Q: What does r2SCAN meta-GGA give for Ce3EuErN5 (P-1)?
A: The volume per atom is 16 Å3/atom.

Task: estimate the r2SCAN meta-GGA result for TiMnCo4Ge2 (P4/mmm).
Answer: volume per atom 12 Å3/atom

Q: What does r²SCAN+rVV10 give for NiGaTe2 (P-6m2)?
A: The volume per atom is 25 Å3/atom.

Task: estimate the r²SCAN+U result for FeTi(BO3)2 (R-3).
Answer: volume per atom 9 Å3/atom

Task: estimate the r2SCAN meta-GGA result for ZrPdB (P321).
Answer: volume per atom 14 Å3/atom

Task: estimate the r2SCAN meta-GGA result for BaY2TiO6 (Pnma).
Answer: volume per atom 15 Å3/atom

Q: What does r2SCAN meta-GGA give for GaAlO3 (R3m)?
A: The volume per atom is 10 Å3/atom.

Task: estimate the r²SCAN+U result for Ni3ZrO5 (Pc).
Answer: volume per atom 10 Å3/atom

Task: estimate the r²SCAN+U result for CuB2O4 (P-1).
Answer: volume per atom 8 Å3/atom
In the lab, CuB2O4 (I-42d) shows a volume of 8.82 Å³/atom (diffraction).

Task: estimate the r²SCAN+rVV10 result for IrSb2O5 (Pc).
Answer: volume per atom 12 Å3/atom

Q: What does HSE06 hybrid DFT give for La4YTi4N10 (I4/mmm)?
A: The volume per atom is 14 Å3/atom.

Q: What does PBE0 give for Sr2CuTaO6 (R-3)?
A: The volume per atom is 12 Å3/atom.